HSE06 gives AlB2N3 [P-4m2] (+1.5% (001) biaxial strain, out-of-plane dimension fixed) a calculated E_gap of 3.62 eV.
HISS predicts that LaZn2 [P6/mmm] has a calculated E_gap of 0.00 eV.
PBEsol gives Nb11Ru [Immm] a calculated E_gap of 0.00 eV.
PBEsol+DMFT gives BaTcN3 [Cmcm] a calculated E_gap of 0.00 eV.
DD-RSH-CAM predicts that CdZnGeSe4 [I-4] (+2.4% axial strain in the [100] direction) has a calculated E_gap of 2.11 eV.
rVV10 gives LaAgAlSi2 [I4mm] a calculated E_gap of 0.00 eV.
HSE06 predicts that strontium peroxide (SrO2) [C2/c] (-0.75% (001) biaxial strain) has a calculated E_gap of 5.00 eV.
DSH+SOC predicts that Cs2KInBrCl3 [Pm] has a calculated E_gap of 5.44 eV.
SOGGA predicts that ThCr2Si2-type SrCo2Si2 (+1% (001) biaxial strain) has a calculated E_gap of 0.00 eV.
r2SCAN+rVV10 gives Ge2As2S2Te3 [R3m] a calculated E_gap of 0.32 eV.
HSE06 gives Mg2TiZn6 [P6/mmm] a calculated E_gap of 0.00 eV.
DD-r2SCANH gives zinc germanate (Zn2GeO4) [I-42m] a calculated E_gap of 5.50 eV. In experiments on Zn2GeO4 (willemite, R-3), the band gap is 4.6 eV.
HSE06 gives Ca2ScSe3 [Immm] a calculated E_gap of 0.00 eV.
GAM gives indium antimonide-I (+1.2% axial strain in the [110] direction) a calculated E_gap of 0.00 eV. When unstrained InSb (sphalerite, F-43m) is measured, the band gap is 0.18 eV (at Γ).
HSE12 predicts that Sc2InAlN4 [R-3m] has a calculated E_gap of 2.91 eV.
HSE06 gives Sc3LiIn3Si2 [P-62m] a calculated E_gap of 0.00 eV.
GW (G0W0 from HSE06) gives Li2SiS3 [Cmc21] (at 8 GPa) a calculated E_gap of 5.07 eV.
PBEsol0+SOC gives RbCdInBr6 [P312] (lattice fixed to that of RbCdInCl6) a calculated E_gap of 4.42 eV.
optB88-vdW gives In3Ga3P4As2 [P3m1] a calculated E_gap of 0.17 eV.
HISS+SOC predicts that GaInS3 [Cmc21] has a calculated E_gap of 3.29 eV. Measurements on GaInS3 (P61) find a band gap of 2.73 eV (imaging spectroscopic ellipsometry).
HSE06 gives Ag2Al2Se3Te [C2] (-1% biaxial strain in the (001) plane) a calculated E_gap of 2.22 eV.
PBEsol gives fluorite-type barium bromide a calculated E_gap of 4.55 eV.
r2SCAN predicts that stannite CZTSe has a calculated E_gap of 0.00 eV. In experiments on Cu2ZnSnSe4 (tetragonal, I-4), the band gap is 1.0 eV.
r2SCAN gives lithium aluminum selenide (LiAlSe2) [I-42d] a calculated E_gap of 3.54 eV. When LiAlSe2 (Pna21) is measured, the band gap is 3.6 eV (powder, optical band gap).
HISS+SOC gives Rh4Bi4Se3S [R3] a calculated E_gap of 0.81 eV.
HSE06 gives WTaSi2 [P-6m2] a calculated E_gap of 0.00 eV.
B3PW91 predicts that Ga2Se2Te [I41md] (-1% uniaxial strain along [001]) has a calculated E_gap of 2.97 eV.
r2SCAN predicts that RhPtCu4 [P4/mmm] has a calculated E_gap of 0.00 eV.
DD-RSH-CAM gives CdZnSeTe [R3m] (+1.6% (10-10) biaxial strain) a calculated E_gap of 1.55 eV.
HSE06 gives Ru6Zn4SiGe [C2/m] a calculated E_gap of 0.00 eV.
HSEsol gives Ga7AlN5As3 [P3m1] (-1.5% (0001) biaxial strain) a calculated E_gap of 0.00 eV.
r2SCAN+SOC gives BiMoN3 [Pmc21] (lattice fixed to that of YMoN3) a calculated E_gap of 1.04 eV.